First-principles data

Crystal; Space group; Case; measured; Method; Remark; Result
PbSi6C; No. 1; -; -; PBEsol; -; average DOS within approximately ±0.2 eV of the Fermi level 0.202 states/eV per atom
cubic TiO2; No. 225; -; TiO2 (anatase, I41/amd): smallest direct gap = 3.5 eV; PBE0; -; calculated direct band gap 4.134 eV
Ta2F; No. 69; -; -; r2SCAN+SOC; doubtful: it includes the strain energy of another functional's geometry; E_f -0.92 eV/atom
YScAl2N4; No. 65; pressurized to 12 GPa; -; PBE; -; calculated direct band gap 0.705 eV
CuInS2; -; 2D sheet; -; PBEsol; -; E_vac − E_VBM 5.70 eV
VNI; Cmmm; at 6 GPa; -; PBE; -; atomic volume 16.4 A^3/atom
Ba3HfTi2O9; No. 38; -1.2% [001] uniaxial strain; -; r2SCAN; -; calculated direct band gap 3.235 eV
W3S5Te; -; 2D sheet, strained +1.5% along both in-plane axes; -; HSE06; doubtful; electron affinity (EA) 3.36 eV
NaYZr2O6; No. 25; -; -; PBEsol; doubtful; harmonic average of the effective mass of holes over crystal directions 1.984 m₀
Mg14VGa; No. 38; -; -; PET-OMat-S (machine-learned potential); -; atomic volume 21.5 A^3/atom
A15 V3As; -; (110)-plane biaxial strain: +1%; -; PBEsol; -; "E(ε) − E(0) 2.794 meV per atom; average in-plane normal stress (+ tensile, − compressive) 3.768 GPa"
SrHfSb2S2; P4mm; -; -; r2SCAN; -; "lattice parameter along the a axis 4.070 Å; c-axis length 8.833 Å; density ρ 6.511 g/cm3; mean nearest-neighbor separation 2.751 Å"
ordered SnS1.5Te0.5; No. 156; -; -; PBE+D3(BJ); -; average DOS within approximately ±0.2 eV of the Fermi level 0.375 states/eV per atom
ordered Ga0.5Al0.5N; No. 156; (0001)-plane biaxial strain: -2%; -; PBE+D3(BJ); -; harmonic average of the effective mass of holes over crystal directions 0.599 m₀
ordered W0.5Mo0.5SSe; No. 6; (001)-plane biaxial strain: -1%; -; PET-OMAD-S+D3(BJ) (machine-learned potential); -; "E(ε) − E(0) 3.097 meV per atom; average in-plane normal stress (+ tensile, − compressive) -2.865 GPa"
beta-P4S5; -; -; -; rev-vdW-DF2; doubtful; harmonic average of the effective mass of holes over crystal directions 1.712 m₀
Ni2AgSn; Fm-3m; -; -; PBEsol; -; atomic volume 14.1 A^3/atom
CoB; Pnma; -1.2% uniaxial strain along [010]; -; rSCAN; doubtful; average DOS within approximately ±0.2 eV of the Fermi level 0.225 states/eV per atom
TaCu; No. 221; initial symmetry P4/mmm; -; r2SCAN; doubtful; "average DOS within approximately ±0.2 eV of the Fermi level 0.364 states/eV per atom; ⟨v_F⟩ 3.461 10⁵ m/s"
MnN; No. 119; (001)-plane biaxial strain: +1.5%; unstrained MnN (θ, tetragonally distorted rocksalt, I4/mmm): ordered moment = 3.3 μB (for Mn, 298 K, neutron powder diffraction); WC; -; "average DOS within approximately ±0.4 eV of the Fermi level 0.858 states/eV per atom; maximum site-projected spin moment 1.453 Bohr magnetons"
MgInAlO4; No. 160; (0001)-plane biaxial strain: +0.8%; -; MACE-MPA-0 (machine-learned potential); -; atomic volume 11.7 A^3/atom
SnMoSe4; No. 187; -; -; LDA (VWN); -; calculated VBM–CBM gap 0.00 eV
In7BP6As2; No. 6; -; -; LDA; -; E_f -0.11 eV/atom
P2CO5; No. 44; -; -; PBE+D3(BJ); -; atomic volume 11.7 A^3/atom
Pb2HfTiO6; P4mm; -0.8% biaxial strain in the (001) plane; -; PBE; -; ε_zz (z normal to the (001) plane) 2.092 %
CrNiAs; P-62m; -; a = 6.102, c = 3.654 Å (diffraction); PBE; -; "lattice parameter along the a axis 6.216 Å; c-axis length 3.623 Å; density ρ 7.627 g/cm3; mean nearest-neighbor separation 2.412 Å; shortest Cr nearest-neighbour distance 2.514 Å; maximum first-shell Cr–neighbour separation r_max 2.851 Å"
Ti3CN2; No. 11; (001)-plane biaxial strain: -1%; -; PBE; -; "maximum first-shell Ti–neighbour separation r_max 2.148 Å; ε_zz (z normal to the (001) plane) 0.586 %"
hexagonal CuS; -; -; -; PBEsol; -; average DOS within approximately ±0.4 eV of the Fermi level 0.297 states/eV per atom
Al8Se5S3; Pm; -; -; PBE+D3(BJ); -; calculated direct band gap 1.198 eV
chalcopyrite CuGaSe2; I-42d; -; volume = 21.76 Å³/atom (293 K, diffraction); PET-OMat-S (machine-learned potential); -; atomic volume 22.6 A^3/atom
wurtzite InP; -; (11-20)-plane biaxial strain: -3%; unstrained InP (F-43m): volume = 25.03 Å³/atom (diffraction); PET-OMat-S+D3(BJ) (machine-learned potential); -; atomic volume 24.7 A^3/atom
Ti6AlSiC4; No. 187; -; -; PBEsol; -; atomic volume 12.1 A^3/atom